- ordered GaAs0.75P0.25 (Cm), -1% (001) biaxial strain: LDA computed direct band gap 0.698 eV; vs experiment: GaAs0.75P0.25 (alloy, F-43m): band gap = 1.72 eV (film, photoluminescence)
- ordered MgTe0.5S0.5 (P4/mmm): PBEsol computed direct band gap 1.202 eV
- Hf1 Mg1 O7 Si2 (C2): HSE06@PBE computed direct band gap 6.691 eV
- Al1 N3 Sc2 (C2/m): PBEsol computed direct band gap 0.518 eV
- ordered Sn0.1Si0.4Ge0.5 (R3m): LAK computed direct band gap 0.179 eV
- ordered PbS0.5Se0.5 (R-3m): PBE0@PBE computed direct band gap 1.086 eV; vs experiment: PbS0.5Se0.5 (alloy, Fm-3m): band gap = 0.33 eV (300 K)
- ordered Ba0.75Ca0.25H2 (Pm-3m): HSE06@PBE computed direct band gap 1.357 eV
- Rb2NiF6 (rubidium hexafluoronickelate(IV)) (Fm-3m), +3% (001) biaxial strain: PBEsol computed direct band gap 1.701 eV
- Ge1 O5 W1 (I4mm), under 20 GPa pressure: PBE computed direct band gap 2.091 eV
- Al1 Ga2 N3 (P63mc): HSE06 computed direct band gap 3.840 eV; vs experiment: Al1 Ga2 N3 (alloy, P63mc): band gap = 4.09 eV (film, photoluminescence peak)
- Al3 Cd1 Ga1 Mg1 O8 (R3m): PBE0@PBE computed direct band gap 5.536 eV
- half-Heusler ScNiSb: PBEsol computed direct band gap 1.257 eV